First-principles data

Compound  Symmetry  System  expt.  Functional  Remark  Result
CuAl2-type NiTa₂ (100)  -  6.2 Å film  -  mBEEF  -  work function 3.6 eV
rhombohedral barium titanium oxide  -  Br incorporated on the O sublattice, 1 in 21  -  HSE06 hybrid DFT  -  substitution energy 5.3 eV
KP₂BiS₆  P2₁, #4  Br incorporated on the S sublattice (site 2 of 6), 1 in 24  KP2BiS6 (P21): optical gap = 2.3 eV (give or take 0.1, at room temperature, by diffuse reflectance, on a powder)  HSE06 hybrid DFT  -  calculated widest gap near the Fermi level 1.341 eV; calculated gap between filled and empty levels 1.341 eV; net spin moment of the cell 1 μB; largest spin moment on one atom 0.209 μB
barium zirconium tantalum oxide Ba₄ZrTa₃O₁₂  R3̄m, #166  -  -  r2SCAN meta-GGA  -  volume 15 Å³/atom
platinum nickel phosphide Pt₆Ni₅P  Immm, #71  (001)-oriented surface, 11.5 Å film  -  r2SCAN+rVV10  -  density of states within about 0.2 eV of the Fermi level 0.982 states/eV per atom; spin polarisation near the Fermi level -53.79 %; largest spin moment on one atom 1.061 μB
Ga₇AlP₄As₄  P1̄, #2  -  -  PET-OMat-S (machine-learned potential)  -  bulk modulus 72 GPa
BaMgZn2  R-3m  Ag substituting for Mg, 25% Ag  -  vdW-DF-C09  -  density of states within about 0.4 eV of the Fermi level 0.641 states/eV per atom
Zr₃GeSi  C2/m, #12  Sn incorporated on the Si sublattice, 1 in 6  -  HSE06 hybrid DFT  -  substitution energy 1.3 eV
Au3Cu  Pm-3m  Hf substituting for Au, 1 in 24  -  DFT (PBEsol)  -  substitution energy -1.2 eV
GeSe2  I-42d  Cr substituting for Ge, 1 in 10  -  DFT (PBEsol)  -  net spin moment of the cell 2 μB; largest spin moment on one atom 1.868 μB
sodium gallium silicide NaGaSi  P6₃/mmc, #194  (112̄0)-oriented surface, 8.2 Å film  -  HISS  -  calculated smallest direct gap 0.834 eV
Mn5FeCo6  Cmmm  -  -  HISS  -  net magnetic moment 2.5 μB/atom
PdCaSeO₆ (112̄0)  P312, #149  7.5 Å film  -  MS-PBEl  doubtful: it includes the strain energy of another functional's geometry  surface energy 1.2 J/m2
Sc₃SiSe₂ (001)  Immm, #71  11.5 Å film  -  r2SCAN+D3(BJ)-ATM+SOC  doubtful: it includes the strain energy of another functional's geometry  surface energy 1.0 J/m2
tin germanide Sn₅Ge₇  P3, #143  Mn incorporated on the Sn sublattice (next to 1 Ge and 3 Sn), 1 in 15  -  optB88-vdW  doubtful: it includes the strain energy of another functional's geometry  substitution energy 1.4 eV
Hf8Sn  I4/mmm  (100) surface, 4.7 Å film  -  vdW-DF-C09  doubtful: it includes the strain energy of another functional's geometry  surface energy 2.4 J/m2
SrAg₃Ga₉ intermetallic  P1̄, #2  neutral Ga-site vacancy (5-fold site), 26-atom cell  -  r2SCAN-L  doubtful: a label or description may not fit the structure that was computed  density of states within about 0.4 eV of the Fermi level 0.331 states/eV per atom
Ta₅TiFe₂ intermetallic  P4̄m2, #115  -  -  AM05  -  density of states within about 0.4 eV of the Fermi level 0.904 states/eV per atom
CaCu₂Zn₂ intermetallic  I4/mmm, #139  -  -  HSE06 hybrid DFT  doubtful: it includes the strain energy of another functional's geometry  formation energy -0.1 eV/atom
AgCu₂AuSn₂ intermetallic  Cmcm, #63  (010)-oriented surface, 12.6 Å film  -  HISS  -  density of states within about 0.2 eV of the Fermi level 0.232 states/eV per atom
RbKCs₂Te₂Se₄  Cm, #8  -  -  optPBE-vdW  -  mean electron effective mass 0.62 m_e
titanium chromium nitride Ti₃CrN₄  Pmmm, #47  Mn incorporated on the Ti sublattice (site 2 of 2), 1 in 12  -  PBEsol+DMFT  -  largest lasting moment of a d shell in the paramagnet 4.322 μB; largest instantaneous moment of a d shell 4.410 μB
Ti₄SbN₂S (112̄0)  P6̄m2, #187  7.9 Å film  -  r2SCAN meta-GGA  -  work function 3.8 eV
K4CdBi2  R-3m  neutral Cd vacancy, 28-atom cell, from the pure elements  -  DFT (PBEsol)  -  formation energy 0.9 eV
Hf2Ti3Rh  R-3m  neutral Hf vacancy, 24-atom cell  -  r2SCAN meta-GGA  -  mean outward shift of the defect site's first shell of neighbours 0.056 Å; largest shift of a host atom 0.099 Å
ruthenium platinum oxide RuPtO₄  P2₁/c, #14  (010)-oriented surface, 4.5 Å film  -  DFT-LDA  doubtful: it includes the strain energy of another functional's geometry  surface energy 2.0 J/m2
Ni₂AuGa intermetallic  P4/mmm, #123  -  -  r2SCAN meta-GGA  -  lattice constant a 3.804 Å; lattice constant c 3.572 Å
BaCuSn intermetallic  P6₃/mmc, #194  Au incorporated on the Cu sublattice, 1 in 8  -  r2SCAN meta-GGA  -  density of states within about 0.4 eV of the Fermi level 0.676 states/eV per atom
CrIrGa₂ intermetallic  Fm3̄m, #225  -  -  r2SCAN meta-GGA  -  density of states within about 0.2 eV of the Fermi level 0.404 states/eV per atom; mean Fermi velocity 3.767 10⁵ m/s; spin polarisation near the Fermi level 67.84 %; largest spin moment on one atom 3.400 μB
Ga₄HgP₄Se  R3m, #160  -  -  PET-OMat-S (machine-learned potential)  -  volume 22 Å³/atom
beta-NaFeO2-type magnesium silicon nitride  -  B incorporated on the Si sublattice, 1 in 8  -  r2SCAN meta-GGA  -  lattice constant a 5.239 Å; lattice constant b 6.423 Å; lattice constant c 4.943 Å; mean distance from the doped site to its 4 nearest neighbours 1.611 Å; change in volume per atom -1.920 %
tantalum niobium molybdenum selenide Ta₂NbMoSe₈  P6̄m2, #187  Bi incorporated on the Ta sublattice, 25% Bi  -  optB88-vdW  -  density of states within about 0.4 eV of the Fermi level 0.534 states/eV per atom